At the r²SCAN level, L12 Pt3Ti shows a shear modulus G of 119 GPa and a Young's modulus of 308 GPa.

At the r²SCAN level, a C40 tantalum disilicide(0001) slab (slab: large) shows an adsorption energy E_ads of H at the r2SCAN level of -0.42 eV.

At the r²SCAN level, an Ac3GeS2(105) slab (space group #71) shows a surface formation energy of 0.68 J m⁻².

According to r²SCAN, skutterudite-type nickel triphosphide has a volume of 14.8 Å³ per atom. Experimentally, NiP3 (Im-3) has a volume of 14.92 Å³/atom (diffraction).

According to r²SCAN+U, at the ground state's structure, Al3Se6Y (space group #163) has a Ce(III) 5d level depth below EC (est.) of 0.59 eV.

At the r²SCAN level, beryllium aluminate (BeAl2O4) (space group #62) shows a clamped-ion dielectric permittivity ε(∞) of 2.99, a lowest zone-centre optical mode frequency of 161 cm⁻¹ and a highest zone-centre phonon wavenumber with the longitudinal-optical (LO) correction of 1099 cm⁻¹.

According to r²SCAN+rVV10, CsCu4Ni20Ta4Te4 (space group #123) has a ΔHf of -0.27 eV per atom.

According to r²SCAN, Ni24OsRu3Zn4 (space group #38) has a maximum local moment m_max of 1.17 μB, a magnetization of 0.55 T, a magnitude of the spin polarisation P at the Fermi energy of 47 % and an E(lowest non-FM order) − E(FM) of 17 meV per magnetic atom.

At the HSE level, Be2SiCN4 (space group Pc) shows a computed minimum direct band gap of 6.16 eV, a ρ of 3.30 g cm⁻³ and an energy relative to the most stable decomposition products of 111 meV atom⁻¹.

According to HSE, Hf2N3O2Pa (space group #63) has a computed minimum direct band gap of 3.54 eV, a computed band-gap energy (incl. SOC) of 3.50 eV, a ρ of 9.15 g cm⁻³ and an energy relative to the most stable decomposition products of 24 meV atom⁻¹.

According to r²SCAN+rVV10, Cl5RbZr4 (space group #11) has a ΔHf of -1.69 eV per atom.

According to HSE, TlGa(SO4)2F2 (space group P21/c) has a computed minimum direct band gap of 4.37 eV.

According to r²SCAN, a neutral O vacancy in Ra2ZrTaO6 (space group P63/mmc) (O-rich) has an E_form of 6.34 eV.

At the r²SCAN level, K2Pt12RbY3 (space group #164) shows a ρ of 13.15 g cm⁻³, an energy relative to the most stable decomposition products of 25 meV atom⁻¹, an E_coh of 5.36 eV per atom and a DOS at EF of 0.60 per eV per atom.

At the GGA-PBEsol level, In4NaRh5 (space group #12) shows a bulk modulus B of 151 GPa.

At the r²SCAN level, a neutral O vacancy in Ni2AlO4 (space group Fd-3m) shows a change in net magnetic moment per vacancy of 2 μB.

At the HSE06+D3 level, AlGaLi2Se2Te2 (space group #7) shows a ΔHf of -0.93 eV per atom.

At the r²SCAN level, BaS (space group P63/mmc) shows a bulk modulus B of 44 GPa. As measured, BaS (Fm-3m) has a bulk modulus of 55.1 GPa (powder, isothermal, pressure derivative assumed 5.5, static compression).

According to r²SCAN, CsTlLa2Th2Ti2O12 (space group Pmma) has a ΔHf of -3.39 eV per atom.

At the r²SCAN level, MgGa2O4 (space group P4122) shows a net magnetic moment μ of 0.00 μ_B/atom.

At the r²SCAN level, Hf6Zr8N19 (space group C2/m) shows a ρ of 7.73 g cm⁻³, an energy relative to the most stable decomposition products of 61 meV atom⁻¹, an E_coh of 7.05 eV per atom and a DOS at EF of 0.17 per eV per atom.

According to r²SCAN, Ag2Al4BiCuO12 (space group #2) has a computed Eg of 0.74 eV.

According to r²SCAN+rVV10, Ca3MgSnTe5 (space group P3m1) has a ρ of 4.58 g cm⁻³, an energy relative to the most stable decomposition products of 80 meV atom⁻¹ and an E_coh of 3.78 eV per atom.

At the r²SCAN+rVV10 level, Cs2S4SnTe (space group #140) shows a ΔHf of -0.85 eV per atom.